{"compound": "B3N2As", "space_group": "P6_3/mmc, No. 194", "method": "rVV10", "G_Hill [GPa]": 31.30, "Young's modulus E in the Hill approximation [GPa]": 84.14, "elastic modulus C11 [GPa]": 404.5, "elastic modulus C12 [GPa]": 256.5, "elastic modulus C13 [GPa]": 0.42, "elastic modulus C33 [GPa]": 31.96}
{"compound": "Ta2LiNaSe6", "space_group": "R3, No. 146", "method": "r2SCAN meta-GGA", "harmonic mean of the directional hole effective masses [m0]": 0.616}
{"compound": "Cd3SSeTe", "space_group": "Imm2, No. 44", "system": "(001) in-plane biaxial strain of -1%", "method": "Stillinger-Weber (force field)", "mean atomic volume [A^3/atom]": 28.3}
{"compound": "MoBaSb2", "space_group": "I4/mmm, No. 139", "method": "r2SCAN meta-GGA", "remark": "doubtful: it includes the strain energy of another functional's geometry", "ΔEf [eV per atom]": -0.46}
{"compound": "NiCo2Si6", "space_group": "I4/mmm, No. 139", "method": "r2SCAN meta-GGA", "a-axis length [Å]": 3.765, "cell parameter along the c axis [Å]": 15.98, "calculated density [g/cm³]": 5.059, "mean nearest-neighbour (NN) spacing [Å]": 2.293}
{"compound": "cadmium(II) oxide", "space_group": "P4_2/mnm, No. 136", "method": "DFT (PBE)", "mean atomic volume [A^3/atom]": 18.0, "expt.": "CdO (Fm-3m): volume 12.94 Å³/atom (diffraction)"}
{"compound": "wurtzite indium(III) nitride", "method": "r2SCAN meta-GGA", "mean atomic volume [A^3/atom]": 15.6, "expt.": "volume 15.39 Å³/atom (diffraction)"}
{"compound": "AlCoCuTa", "space_group": "P4mm, No. 99", "method": "DFT (PBEsol)", "remark": "without LO-TO splitting", "highest-frequency Γ mode without LO–TO splitting [cm^-1]": 325}
{"compound": "HgSr", "space_group": "Pm-3m, No. 221", "method": "PBE+D3", "DOS near EF (about ±0.2 eV) [states/eV per atom]": 0.625, "avg. Fermi velocity vF [10⁵ m/s]": 6.353, "G_Hill [GPa]": 17.53, "Young's modulus E in the Hill approximation [GPa]": 44.23, "elastic modulus C11 [GPa]": 49.71, "elastic modulus C12 [GPa]": 21.49}
{"compound": "BaScGa8", "space_group": "C2/m", "method": "optB86b-vdW", "remark": "doubtful", "DOS near EF (about ±0.2 eV) [states/eV per atom]": 0.395}
{"compound": "GeSc2S2Te2", "system": "sheet, -1% biaxial strain in its plane", "method": "DFT-LDA", "calculated band gap Eg [eV]": 0.00}
{"compound": "PNbS4", "space_group": "P-6m2, No. 187", "method": "r2SCAN+rVV10", "DOS near EF (about ±0.2 eV) [states/eV per atom]": 0.577}
{"compound": "V2BiAuO6", "space_group": "Pmm2, No. 25", "method": "SCAN", "magnetic moment per atom [μB per atom]": 0.17}
{"compound": "Ga3B2Sb5", "space_group": "R3m", "method": "DFT (PBEsol)", "calculated density [g/cm³]": 5.803, "mean nearest-neighbour (NN) spacing [Å]": 2.433, "a-axis length [Å]": 4.065, "cell parameter along the c axis [Å]": 50.36, "average distance from the B site to its 4 nearest neighbors [Å]": 2.396}
{"compound": "ordered MoSe0.5S1.5", "system": "isolated sheet", "method": "DFT (PBEsol)", "electron band mass [m0]": 0.52}
{"compound": "L12 Pt3Mn", "space_group": "Pm-3m, No. 221", "method": "RPBE", "DOS near EF (about ±0.2 eV) [states/eV per atom]": 0.796, "avg. Fermi velocity vF [10⁵ m/s]": 4.135, "spin polarization ratio near the Fermi energy [%]": 29.65, "largest on-site spin moment [μ_B]": 3.612, "expt.": "ordered moment 3.64 μB (Cu3Au type, for Mn, ordered state)"}